Calculated properties

chalcopyrite AgAlTe2 by BEEF-vdW -> unit-cell edge length a 6.491 angstrom, c 12.226 angstrom [measured: a = 6.309, c = 11.85 Å (chalcopyrite, 298 K)]
tetragonal Cs2 Pd1 Se8 in I4_1/acd, on the r2SCAN+rVV10 structure by PBEsol-1/2 -> theoretical bandgap energy 1.4 eV
B2 TiOs by vdW-DF2 -> unit-cell edge length a 3.156 angstrom [measured: a = 3.077 Å (B2)]
B2 MgAg in Pm-3m, on the r2SCAN structure by RPA -> bulk modulus B_0 71 GPa [measured: bulk modulus 66.2 GPa (single crystal, 250 K, adiabatic)]
tetragonal Mo2 N1 in I4_1/amd by DFT (PBEsol) -> C33 416 GPa, C44 59.3 GPa, C66 158 GPa
hexagonal Mn5Si3 by optB86b-vdW -> unit-cell edge length a 6.742 angstrom, c 4.604 angstrom [measured: a = 6.91, c = 4.814 Å (Mn5Si3 type)]
HoFeO3 perovskite by revPBE (remark: in its own antiferromagnetic order; 4f moments left out) -> net spin moment 0.0 Bohr magnetons per atom [measured: saturation moment per atom 0.0082 μB (orthoferrite, in a saturating field, weak ferromagnetic moment of canted antiferromagnet)]
ICl in P21/c by vdW-DF3-opt2 -> theoretical minimum vertical gap between the valence and conduction bands 1.58 eV
orthorhombic Ce1 Te3 in Cmcm by vdW-DF3-opt2 (remark: in its own antiferromagnetic order) -> net spin moment 0.0 Bohr magnetons per atom
A15 Nb3Pb by vdW-DF2 -> unit-cell edge length a 5.497 angstrom [measured: a = 5.27 Å (Cr3Si type)]
Heusler Co2TiSi by revPBE -> V/N 12 A^3/atom
orthorhombic Ba1 Co1 F4 in Cmc2_1 by r2SCAN+U -> theoretical minimum vertical gap between the valence and conduction bands 3.96 eV